With PBEsol, we obtain for ordered SrCuSc0.75Al0.25N (I4mm) an aggregate compressional wave velocity VP of 4.483 km s⁻¹, a vt (polycrystal) of 1.947 km s⁻¹ and a Debye temperature ΘD from the average sound velocity of 247.1 K.
With r²SCAN, we obtain for the (101) surface of Zr4AuAs (P4/mcc) (8.4 Å film) a work function φ of 3.6 eV.
Calculations on a neutral Mo vacancy (site 1 of 3) in Mo2N3 (Cm) (30-atom cell) with r²SCAN yield a calculated energy gap between occupied and unoccupied states of 0.000 eV.
With r²SCAN, we obtain for V6GeAs (Pm-3) a calculated bandgap energy of 0.0 eV.
Calculations on a scandium atom occupying a gallium lattice site in gallium monophosphide (1/16 substitution) with DD-r²SCANH yield a calculated largest Eg near the Fermi energy of 2.315 eV and a calculated energy gap between occupied and unoccupied states of 2.315 eV. As measured, GaP (F-43m) has a band gap of 2.24 eV (p-type).
Calculations on the (11-20) surface of MnNiSn (P63/mmc) (4.3 Å film) with r²SCAN yield a mean nearest-neighbour distance of 2.610 Å, a distance between the top and bottom atomic planes of the slab of 2.836 Å and a minimum atomic pair distance r_min of 2.603 Å.
Calculations on Zn6Cd2SeTe7 (Pmm2) with r²SCAN yield an E_f of -0.6 eV/atom.
Calculations on InGa2Sn (P4/nmm) with PBEsol yield an atomic volume of 22 Å3/atom.
Calculations on MnFeSi2 (Fm-3m) with r²SCAN yield a lattice constant a of 5.488 Å.
Calculations on a manganese atom occupying a copper lattice site (next to 8 Al, 5 Cu and 1 Ni) in CoNi2Cu2Al5 (P4mm) (1/8 substitution) with PBEsol (remark: doubtful) yield a total spin magnetic moment of the cell of 2.486 μB.
With PBEsol, we obtain for a neutral phosphorus vacancy defect (next to 1 Al and 3 In) in In2Al2N3P (Pm) (32-atom simulation cell, with respect to the elemental phases) an E_f of 0.1 eV.
With HSE06+BSE, we obtain for lanthanum aluminium oxide (P21/m) a 589 nm refractive index with excitonic contributions included of 1.905. Experiment gives LaAlO3 (R-3c) a refractive index of 2 (at 1240 nm, spectroscopic ellipsometry).
With HSE06, we obtain for Cr substituting for Ta in Ta2GaC MAX phase (P63/mmc) (1 in 16) a ΔE_sub of 2.5 eV.
Calculations on Fe2Pt (Fd-3m) with MS-PBEl yield an electronic density of states near the Fermi level (within about 0.4 eV) of 0.574 states/eV per atom, a DOS spin polarization near EF of -26.05 % and a maximum spin magnetic moment on a single atom of 2.771 μB.
Calculations on HCdOF (Pmn21) with LDA yield an atomic volume of 11 Å3/atom.
With r²SCAN+SOC, we obtain for a freestanding sheet of TlCuS (P4/nmm) (number of layers: 1) an ionisation energy of 3.4 eV.
Calculations on Hf4Ti3C2N5 (R3m) with r²SCAN+SOC (remark: doubtful: it includes the strain energy of another functional's geometry) yield an E_f of -1.7 eV/atom.
With HSE06, we obtain for Zr3C2 (Immm) an atomic volume of 16 Å3/atom.
Calculations on Ta substituting for W (site 1 of 2) in MgW4Ir5 (P4/mmm) (1 in 16) with r²SCAN yield a ΔE_sub of -0.7 eV.
With r²SCAN+rVV10, we obtain for the (100) surface of Sc3SnO (P4/mbm) (6.2 Å film) an electronic density of states near the Fermi level (within about 0.2 eV) of 0.886 states/eV per atom.
Calculations on Cs5CuSb2(11-20) (R-3m) (d_slab = 9.5 Å) with LDA yield an electron affinity χ of 2.4 eV.
With HSE06, we obtain for Rb substituting for Ba in KBaSb (P63/mmc) (1 in 12) (remark: doubtful: it includes the strain energy of another functional's geometry) a ΔE_sub of 1.9 eV.
Calculations on barytocalcite Ba0.5Ca0.5CO3(010) (d_slab = 5.2 Å) with PBEsol yield a surface energy per unit area of 0.7 J/m².
Calculations on the (110) surface of Ge2SbTe4 (C2/m) (7.8 Å film) with PBEsol yield a work function φ of 4.8 eV.